* cubic cesium gold rhodium chloride Cs2AuRhCl6 (Fm-3m): r2SCAN threshold energy for strong absorption (10 per micrometer) 1.370 eV, optical reflectivity at a wavelength of 589 nm 47.04 %, index of refraction at 589 nm 2.047, optical constant k at λ = 589 nm 2.485, index of refraction at 193 nm 1.758, optical constant k at λ = 193 nm 0.265
* tetragonal intermetallic PdCuAu6 (I4/mmm): MVS density of states within about 0.2 eV of the Fermi energy 0.298 states/eV per atom
* AgTlCoCl4 (I-4), spins up-up-down: r2SCAN net magnetic moment μ 0.14 μ_B/atom
* tetragonal strontium iridium phosphide SrIr4P3 (P4/mmm): r2SCAN formation enthalpy -0.76 eV per atom
* Sb3S2 (I4/mmm): rVV10 (remark: without LO-TO splitting) top zone-centre optical mode 145 cm-1
* Hf2V2SiGe (Cmcm): PBEsol volume per atom 15.8 A^3/atom
* monoclinic iron aluminum silicide FeAlSi (C2/m): MACE-MPA-0 (machine-learned potential) Voigt–Reuss–Hill shear modulus 59.36 GPa, aggregate Young's modulus Y (VRH) 153.1 GPa, Poisson's ratio (Hill) 0.289, polycrystalline P-wave velocity 6.695 km s⁻¹, polycrystalline shear wave velocity 3.644 km s⁻¹, Debye temperature from elastic wave velocities 505.4 K
* rhombohedral lead cadmium tin sulfide Pb2CdSnS4 (R-3m): HSE06 theoretical Eg^dir 0.790 eV, direction-averaged hole mass mh (harmonic mean) 0.310 m_e
* monoclinic CI4 (C2/c), at p = 8 GPa: HSE06+D3 theoretical band gap Eg 1.18 eV
* hexagonal intermetallic TiBi (P63/mmc), initialized in the NiAs-type phase: LAK density of states within about 0.2 eV of the Fermi energy 0.875 states/eV per atom, avg. Fermi velocity vF 2.397 10⁵ m/s
* monoclinic magnesium zinc tin arsenide MgZnSn2As4 (C2): r2SCAN volume per atom 26.4 A^3/atom
* monoclinic strontium manganese oxide Sr2MnO3 (C2/c), biaxially strained by -1% in the (001) plane: r2SCAN (remark: not the ground state) volume per atom 15.5 A^3/atom
* NiWO4 (P2/c), at 8 GPa: HLE17 maximum local spin moment 1.596 μB; vs measured: NiWO4 (P2/c): ordered moment 2.25 μB (for Ni, by neutron diffraction, on a single crystal)
* monoclinic intermetallic Co2CuAl4 (C2/m): r2SCAN density of states within about 0.2 eV of the Fermi energy 0.495 states/eV per atom, spin polarisation near the Fermi level -46.42 %, Voigt–Reuss–Hill shear modulus 54.32 GPa, aggregate Young's modulus Y (VRH) 140.2 GPa, maximum local spin moment 1.250 μB, Poisson's ratio (Hill) 0.290
* monoclinic thorium zirconium titanium oxide ThZrTiO6 (Cm), +1.6% uniaxial strain parallel to [100]: HSE06 longest Th–neighbour distance in the first coordination sphere 2.372 Å, mean transverse normal strain -0.555 %
* Nb2MoO8 (Cmm2), -3.6% uniaxial strain along [010]: r2SCAN theoretical band gap Eg 1.69 eV
* triclinic ZnSc3AsTe4 (P1): PET-OMAD-S (machine-learned potential) bulk modulus B 24 GPa
* orthorhombic W2MoGe2Si4 (Fmm2), strained +1.5% in shear between [001] and [100]: rev-vdW-DF2 density of states within about 0.2 eV of the Fermi energy 0.143 states/eV per atom, E_strained − E_unstrained 1.326 meV atom⁻¹, shear stress component 1.971 GPa
* triclinic Mg2As2O7 (P-1): r2SCAN electron band mass 0.43 m_e
* cubic intermetallic TaRuCoGa (F-43m), +2% (111) biaxial strain, out-of-plane dimension fixed: PBEsol+SOC density of states within about 0.2 eV of the Fermi energy 0.521 states/eV per atom, maximum local spin moment 0.825 μB, maximum absolute m_orb over all atomic sites 0.042 μB
* trigonal scandium yttrium gallium nitride ScY6GaN8 (P3m1), in the unit cell of ScIn6GaN8: r2SCAN electron band mass 0.36 m_e
* rhombohedral intermetallic MoFeIrSn (R3m): PBEsol+DMFT maximum long-time d-shell magnetic moment in the paramagnetic phase 2.444 μB, largest instantaneous d-shell magnetic moment 2.694 μB, effective mass enhancement 2.076
* orthorhombic CS2 (Pbcn): PBEsol+D3(BJ) (remark: doubtful) electron band mass 1.70 m_e
* Zr3Ti3Sn2Ga (P-62m): LDA (remark: doubtful: it includes the strain energy of another functional's geometry) formation enthalpy -0.52 eV per atom